Calculated properties

Within DFT-PBEsol, AgAl3 in Pm-3m (remark: without LO-TO splitting) is found to have a highest optical phonon frequency at Γ of 287 cm^-1. Within PBE+D3(BJ), HfSTe in #156 (uniaxially strained by -1% along [11-20]) is found to have a volume of 25 Å³/atom. Al7PAs5Sb in #160 was studied in PET-OMAD-S (machine-learned potential), where its E_form equals -0.4 eV/atom. TaOsHgZn in #99 (at 8 GPa) was studied in DFT-PBE, where its N(E) within ~0.2 eV of E_F equals 0.496 states/eV per atom and its mean carrier speed at the Fermi energy equals 4.520 10⁵ m/s. Within PBEsol+D3(BJ), In2GaAsSb2 in #6 (remark: doubtful: it includes the strain energy of another functional's geometry) is found to have an E_form of 0.0 eV/atom. Fe2Co2PdNi3 in Pmm2 (+3% biaxial strain in the (001) plane, other dimensions held) was studied in EAM (force field), where its strain energy E_s equals 19.68 meV atom⁻¹ and its mean biaxial stress (tension positive) equals 8.317 GPa. FeCoPtNi in Pmmm (+2% biaxial strain in the (001) plane) was studied in PET-OMat-S (machine-learned potential), where its volume equals 13 Å³/atom. Within DFT-r2SCAN, HfMo2TiO8 in #10 (uniaxially strained by +0.5% along [001]) is found to have an a-axis lattice constant of 4.664 Å, a unit-cell parameter b of 3.142 Å, a c-axis lattice parameter of 9.402 Å, a ρ_calc of 6.583 g/cc, an average nearest-neighbour interatomic distance of 2.002 Å and a shortest O–X distance (X in the first shell) of 1.975 Å. Within SevenNet-0 (machine-learned potential), In4AlN5 in #139 (remark: without LO-TO splitting) is found to have a highest optical phonon frequency at Γ of 594 cm^-1. Within DFT (LDA), Ni is found to have a net magnetic moment μ of 0.6 μ_B/atom. Measurements on it find a saturation moment per atom of 0.616 μB (fcc, ground state, T = 0). GaAs was studied in MS2, where its calculated energy gap equals 0.8 eV. Experiment gives GaAs (F-43m) a band gap of 1.43 eV (bulk). ZnSiO3 in #62 was studied in DFT-r2SCAN (remark: doubtful: it includes the strain energy of another functional's geometry), where its E_form equals -2.3 eV/atom. When ZnSiO3 (phase not stated) is measured, the formation enthalpy is -294.6 kcal/mol (298 K). Within DFT-HSE06, a free-standing 2D crystal of SnS2 is found to have a VBM depth below vacuum of 6.8 eV. Within HSE06@PBE, Na3HF2 in #12 (uniaxially strained by +1.6% along [100]) is found to have a calculated energy gap of 5.3 eV. Within DFT-PBEsol, Hf4Zr3N7 in R-3m (-0.5% uniaxial strain along [0001]) is found to have a volume of 12 Å³/atom. Y6NiI10 in #2 (uniaxially strained by +0.75% along [001]) was studied in PET-OMat-S (machine-learned potential), where its volume equals 39 Å³/atom. Experiment gives unstrained Y6NiI10 (P-1) a volume of 36.06 Å³/atom (293 K, diffraction). Pb2HfTiO6 in #99 (+1.5% isotropic strain within the (100) plane) was studied in DFT-r2SCAN, where its volume equals 14 Å³/atom. Mg3Sn in Pm-3m was studied in DFT-PBEsol, where its stiffness matrix element C44 equals 24.38 GPa, its Poisson's ratio (Voigt–Reuss–Hill average) equals 0.263, its isotropic aggregate V_P equals 4.702 km s⁻¹, its v_t (polycrystal) equals 2.665 km s⁻¹ and its Debye temperature derived from elastic moduli equals 314.9 K. Within MACE-MPA-0 (machine-learned potential), Mn2AlTaO6 in #225 (remark: not the ground state) is found to have a min. optical phonon freq. at Γ (imag. as negative) of -282.2 cm^-1. Within optB88-vdW+U, VCuCl2F in #12 (at 1.5 GPa) is found to have a net magnetic moment μ of 0.0 μ_B/atom. Within revPBE, AlSb in Cmcm (+1.5% uniaxial strain along [010]) is found to have a volume of 25 Å³/atom. When unstrained AlSb (F-43m) is measured, the volume is 28.86 Å³/atom (diffraction). Ga4AlAs3Sb2 in #8 (+1.6% isotropic strain within the (001) plane) was studied in DFT-PBE, where its volume equals 27 Å³/atom. Within DFT (LDA), InGaAlP3 in #186 is found to have an electron effective mass m* of 0.12 m0. LaCrO3 in Pnma was studied in DFT-r2SCAN, where its net magnetic moment μ equals 0.0 μ_B/atom.